Simulation summary

Nb$_4$Co$_3$Ir (No. 6) by DFT (PBEsol) (remark: doubtful: it relaxed to a cell whose proportions differ from the given one's by over 8%) => atomic volume 14.4 Å3/atom
RhAgP2O8 (C2/m) by MACE-MPA-0 (machine-learned potential) => atomic volume 13.0 Å3/atom
ZrAg$_2$Sn (No. 225) by DFT (PBEsol) => atomic volume 19.2 Å3/atom
Ti$_4$NiCo (No. 123) by PET-OMat-S (machine-learned potential) => atomic volume 14.5 Å3/atom
Ta$_5$Se$_4$ (No. 87) by DFT (PBEsol) => atomic volume 18.1 Å3/atom
La$_3$In$_2$Ge (No. 164) by DFT (r2SCAN) => atomic volume 29.2 Å3/atom
Pd$_7$Cu$_4$Ga (No. 164) by PET-OMAD-S (machine-learned potential) => atomic volume 13.5 Å3/atom
HfTi$_2$Ir$_2$PdZnIn$_2$ (No. 38) by PET-MAD-S 1.6 (machine-learned potential) => atomic volume 17.0 Å3/atom
WMoS$_3$Se (No. 31) by PET-OMat-S+D3(BJ) (machine-learned potential) => atomic volume 18.2 Å3/atom
PoO$_2$ (No. 225) by DFT (LDA) => atomic volume 13.7 Å3/atom [measured: volume = 15.33 Å³/atom (diffraction)]
Zr$_2$S$_3$ (No. 12) by SevenNet-l3i5 (machine-learned potential) => atomic volume 20.6 Å3/atom
Cu$_2$Sn$_2$As$_2$PSb (No. 1) by DFT (PBEsol) => atomic volume 24.0 Å3/atom
BaSr2Lu4O9 (R3) by MACE-MPA-0 (machine-learned potential) => atomic volume 15.7 Å3/atom
YAg$_3$Pd$_8$Bi$_4$ (No. 139) by DFT (r2SCAN) => atomic volume 19.0 Å3/atom
orthorhombic In$_2$W$_3$O$_{12}$ by AM05 => atomic volume 19.1 Å3/atom [measured: volume = 18.38 Å³/atom (diffraction)]
CoGe$_2$ (No. 225) by SOGGA11 => atomic volume 15.5 Å3/atom
Ti$_4$CoRh (No. 123) by DFT (PBEsol) => atomic volume 14.3 Å3/atom
Ba$_2$Sr$_3$Au$_2$O$_8$ (No. 42) by SevenNet-l3i5+D3(BJ) (machine-learned potential) => atomic volume 16.3 Å3/atom
CaZnO2 (P3121) by r2SCAN+D3(BJ) => atomic volume 13.6 Å3/atom
MnCo$_3$Ni$_6$ (No. 11) by DFT (PBEsol) => atomic volume 10.6 Å3/atom
Ca$_4$IrRh$_2$PtSi$_4$ (No. 6) by DFT (PBEsol) => atomic volume 19.3 Å3/atom
Ta$_5$Fe (No. 12) by hybrid DFT (HSE06) => atomic volume 17.2 Å3/atom
Ta$_2$Re$_5$ (No. 12) by hybrid DFT (HSE06) => atomic volume 15.4 Å3/atom
cubic BaSnO3 (Pm-3m) by AM05 => atomic volume 14.4 Å3/atom [measured: volume = 13.87 Å³/atom (diffraction)]